DFT results

Compound & Symmetry & Method & Remark & Result & measured \\
\hline
N$_{4}$Sm$_{2}$TbY & P2/m, #10 & HSE & 4f levels left out & theoretical smallest direct band-gap energy E$_{g}$,dir 0.77 eV & - \\
GeMg$_{3}$Te$_{4}$ & I-42m, #121 & r2SCAN+rVV10 & - & theoretical smallest direct band-gap energy E$_{g}$,dir 1.85 eV; bandgap calculated with spin–orbit coupling (SOC) 1.20 eV & - \\
CeKO$_{2}$ & R-3m, #166 & HSE & - & theoretical smallest direct band-gap energy E$_{g}$,dir 2.75 eV & - \\
Mg2Mn3VS8 & C2/m & HSE & - & theoretical smallest direct band-gap energy E$_{g}$,dir 0.96 eV & - \\
F$_{6}$IrSr & P-1, #2 & r²SCAN & - & theoretical smallest direct band-gap energy E$_{g}$,dir 0.66 eV & - \\
MnO$_{8}$P$_{2}$SrZn & P-1, #2 & HSE & - & theoretical smallest direct band-gap energy E$_{g}$,dir 4.95 eV & - \\
Ba3CaPa2O9 & P-3m1 & HSE & - & theoretical smallest direct band-gap energy E$_{g}$,dir 5.35 eV; bandgap calculated with spin–orbit coupling (SOC) 4.91 eV; theoretical lowest direct energy gap with spin–orbit effects 4.99 eV & - \\
CrO$_{6}$Ra$_{2}$U & Fm-3m, #225 & r2SCAN+U & - & theoretical smallest direct band-gap energy E$_{g}$,dir 2.68 eV; bandgap calculated with spin–orbit coupling (SOC) 2.34 eV & - \\
CsKSnO3 & C2/c & HSE & - & theoretical smallest direct band-gap energy E$_{g}$,dir 3.84 eV; bandgap calculated with spin–orbit coupling (SOC) 3.81 eV; theoretical lowest direct energy gap with spin–orbit effects 3.84 eV & - \\
CrNbO$_{4}$ & P2/c, #13 & HSE & - & theoretical smallest direct band-gap energy E$_{g}$,dir 3.70 eV & CrNbO4 (alloy, P42/mnm): band gap 2.39 eV (UV-vis diffuse reflectance) \\
B$_{2}$CuO$_{6}$Pb$_{2}$ & P2$_{1}$/c, #14 & HSE & - & theoretical smallest direct band-gap energy E$_{g}$,dir 3.57 eV; bandgap calculated with spin–orbit coupling (SOC) 3.56 eV & - \\
AtFrO$_{6}$Pt & P312, #149 & HSE & - & theoretical smallest direct band-gap energy E$_{g}$,dir 2.27 eV; bandgap calculated with spin–orbit coupling (SOC) 1.90 eV; theoretical lowest direct energy gap with spin–orbit effects 1.98 eV & - \\
CsRbGeO3 & C2/m & r²SCAN & - & theoretical smallest direct band-gap energy E$_{g}$,dir 4.11 eV & - \\
Ag$_{2}$Se$_{6}$TaV$_{2}$ & C2/m, #12 & r²SCAN & - & theoretical smallest direct band-gap energy E$_{g}$,dir 0.46 eV; bandgap calculated with spin–orbit coupling (SOC) 0.33 eV & - \\
Cl$_{4}$CsK$_{2}$Tl & P2/m, #10 & HSE & - & theoretical smallest direct band-gap energy E$_{g}$,dir 5.14 eV; bandgap calculated with spin–orbit coupling (SOC) 4.80 eV; theoretical lowest direct energy gap with spin–orbit effects 4.89 eV & - \\
Ag$_{2}$BiCl$_{6}$Rb & R3, #146 & HSE & - & theoretical smallest direct band-gap energy E$_{g}$,dir 3.91 eV; bandgap calculated with spin–orbit coupling (SOC) 2.91 eV; theoretical lowest direct energy gap with spin–orbit effects 2.96 eV & - \\
Ag$_{2}$F$_{12}$Sr$_{5}$ & C2/m, #12 & HSE & - & theoretical smallest direct band-gap energy E$_{g}$,dir 4.64 eV; bandgap calculated with spin–orbit coupling (SOC) 4.58 eV & - \\
BaSr3Sb2O & I4mm & HSE & - & theoretical smallest direct band-gap energy E$_{g}$,dir 1.34 eV; bandgap calculated with spin–orbit coupling (SOC) 1.13 eV; theoretical lowest direct energy gap with spin–orbit effects 1.13 eV & - \\
I$_{6}$InNpTl$_{2}$ & R3, #146 & HSE & - & theoretical smallest direct band-gap energy E$_{g}$,dir 2.95 eV & - \\
SrNb2O6 & P21/c & HSE & - & theoretical smallest direct band-gap energy E$_{g}$,dir 4.53 eV; bandgap calculated with spin–orbit coupling (SOC) 4.53 eV & band gap 4.18 eV (powder, UV-vis diffuse reflectance absorption edge) \\
C7H10O5 & P1 & r2SCAN+rVV10 & - & theoretical smallest direct band-gap energy E$_{g}$,dir 5.31 eV & - \\
C$_{11}$H$_{8}$BrHgI$_{2}$N$_{3}$O & C2/m, #12 & r2SCAN+rVV10 & - & theoretical smallest direct band-gap energy E$_{g}$,dir 2.16 eV; bandgap calculated with spin–orbit coupling (SOC) 2.17 eV & - \\
HgI$_{6}$Nb & C2/m, #12 & HSE & - & theoretical smallest direct band-gap energy E$_{g}$,dir 1.45 eV & - \\
HfO$_{8}$Sr$_{6}$ & Fm-3m, #225 & GW (G₀W₀@r2SCAN) & - & theoretical smallest direct band-gap energy E$_{g}$,dir 5.79 eV; VBM quasiparticle weight Z 0.77; QP renormalization factor Z$_{CBM}$ 0.85; bandgap calculated with spin–orbit coupling (SOC) 5.77 eV; theoretical lowest direct energy gap with spin–orbit effects 5.77 eV & - \\